Simulation summary

LaHBrI (#164) was studied in r²SCAN+D3(BJ), where its elastic modulus C13 equals 6.86 GPa, its elastic modulus C33 equals 25.54 GPa, its elastic modulus C44 equals 6.46 GPa and its Poisson's ratio (Voigt–Reuss–Hill average) equals 0.238. Within RPA@r²SCAN, Ca2CrO4 (#139) (ferromagnetic configuration) (remark: doubtful: it includes the strain energy of another functional's geometry) is found to have an E_form of -2.77 eV/atom. Within PBEsol+SOC, RuO2 (P42/mnm) (+2.25% shear strain between [100] and [001]) is found to have a density of states within about 0.2 eV of the Fermi energy of 0.596 states/eV per atom. Within DFT-PBEsol, Sc3As2Se (#164) is found to have an E_form of -1.55 eV/atom. Within r²SCAN-L, CoPt (Pmma) (at 20 GPa) is found to have a density of states within about 0.2 eV of the Fermi energy of 0.930 states/eV per atom, a mean Fermi velocity ⟨v_F⟩ of 3.477 10⁵ m/s, a spin polarization ratio near the Fermi energy of -61.54 % and a maximum atom-resolved spin moment of 1.870 Bohr magnetons. When CoPt (P4/mmm) is measured, the ordered moment is 1.7 μB (for Co, on a powder). Within DFT-PBEsol, Li2SnGeS4 (#8) ((100) biaxial strain, ε_∥ = -1.5%, ε_⊥ = 0) is found to have a hole effective mass (harmonic mean over directions) of 0.720 m_0, an E_strain of 3.521 meV/atom and a mean in-plane stress (negative in compression) of -1.730 GPa. Within DFT-PBEsol, Mg2Pb3S3Se2 (#44) is found to have an E_form of -0.81 eV/atom. Co4Ga3Ge (R-3m) was studied in DFT (r2SCAN), where its E_form equals -0.14 eV/atom.